First-principles data

epsilon-InSe (space group P-6m2), -1.2% biaxial strain in the (0001) plane
functional: rev-vdW-DF2
remark: without LO-TO splitting
highest optical phonon frequency at Γ: 223 cm⁻¹
measured: unstrained InSe (P-6m2): highest zone-centre phonon = 226 cm⁻¹ (Raman scattering)

SrCa2As2 (space group P-3m1)
functional: SevenNet-l3i5 (machine-learned potential)
remark: without LO-TO splitting
highest optical phonon frequency at Γ: 197 cm⁻¹

NaLiTlSb (space group R3m)
functional: AM05
remark: doubtful: it relaxed to a cell whose proportions differ from the given one's by over 8%; without LO-TO splitting
highest optical phonon frequency at Γ: 363 cm⁻¹

gamma-Sn3N4
functional: PBEsol
remark: without LO-TO splitting
highest optical phonon frequency at Γ: 717 cm⁻¹

AgPb2Br5 (space group C2/c), at 2 GPa
functional: PBEsol
remark: without LO-TO splitting
highest optical phonon frequency at Γ: 152 cm⁻¹

Ti4ZnSiC2 (space group P-6m2)
functional: PBEsol
remark: without LO-TO splitting
highest optical phonon frequency at Γ: 655 cm⁻¹

VCu3 (space group Fm-3m)
functional: SevenNet-l3i5 (machine-learned potential)
remark: without LO-TO splitting
highest optical phonon frequency at Γ: 256 cm⁻¹

InAl3Sb4 (space group P3m1)
functional: LDA
remark: without LO-TO splitting
highest optical phonon frequency at Γ: 328 cm⁻¹

Co3Rh (space group Pm-3m)
functional: HSE06
remark: without LO-TO splitting
highest optical phonon frequency at Γ: 275 cm⁻¹

SrMoS4 (space group I41/a)
functional: r2SCAN+D3(BJ)-ATM
remark: without LO-TO splitting
highest optical phonon frequency at Γ: 495 cm⁻¹

Cu2ZnBr4 (space group P-42m), at 4.5 GPa
functional: HISS
remark: without LO-TO splitting
highest optical phonon frequency at Γ: 236 cm⁻¹

SrLaAu2P2 (space group P-3m1), on the lattice of SrLaPt2P2
functional: r2SCAN
remark: without LO-TO splitting
highest optical phonon frequency at Γ: 297 cm⁻¹

GeAsSe (space group Pnna), +2.25% uniaxial strain along [010], other dimensions held
functional: rVV10
remark: without LO-TO splitting
highest optical phonon frequency at Γ: 289 cm⁻¹

CaCdGa3 (space group I-4m2)
functional: r2SCAN
remark: without LO-TO splitting
highest optical phonon frequency at Γ: 247 cm⁻¹

ZrRhAl2 (space group Cmcm)
functional: PBEsol
remark: without LO-TO splitting
highest optical phonon frequency at Γ: 386 cm⁻¹

Ti6Ga2C (space group P-62m)
functional: HSE06
remark: without LO-TO splitting
highest optical phonon frequency at Γ: 598 cm⁻¹